Calculated properties

crystal  symmetry  theory  remark  result  experiment
Ba3Mn2O8  R-3m  r2SCAN+U  -  largest atomic moment 1.53 μB; magnetisation 0.00 T; lead of parallel spins over the best other order -2 meV per magnetic atom  -
rhombohedral Sr3RuO6  R-3, No. 148  r2SCAN  -  largest atomic moment 1.18 μB; magnetisation 0.15 T; size of the spin polarisation at Fermi level 100 %; lead of parallel spins over the best other order 7 meV per magnetic atom  -
hexagonal Y3NiAlS7  P6_3, No. 173  r2SCAN  -  largest atomic moment 1.37 μB; magnetisation 0.00 T; lead of parallel spins over the best other order -32 meV per magnetic atom  -
Mn3Fe5  Cmmm  r2SCAN  -  largest atomic moment 3.41 μB; magnetisation 1.87 T; size of the spin polarisation at Fermi level 55 %; lead of parallel spins over the best other order -79 meV per magnetic atom  -
hollandite-type MnO2  -  r2SCAN+U  -  largest atomic moment 2.59 μB; magnetisation 0.00 T; lead of parallel spins over the best other order -21 meV per magnetic atom  MnO2 (P42/mnm): ordered moment 2.34 μB (for Mn)
hexagonal MgMnGe  P-62m, No. 189  r2SCAN  -  largest atomic moment 3.70 μB; magnetisation 0.00 T; size of the spin polarisation at Fermi level 0.00 %; lead of parallel spins over the best other order -131 meV per magnetic atom  MgMnGe (P4/nmm): ordered moment 3.3 μB (powder, for Mn, 2 K, neutron diffraction)
triclinic Zr15VO32  P1, No. 1  r2SCAN+U  the magnetic order is undecided  largest atomic moment 0.77 μB; magnetisation 0.02 T; lead of parallel spins over the best other order 0.0 meV per magnetic atom  -
triclinic Sr2Cu2VF12  P-1, No. 2  r2SCAN+U  -  largest atomic moment 0.78 μB; magnetisation 0.00 T; lead of parallel spins over the best other order -9 meV per magnetic atom  -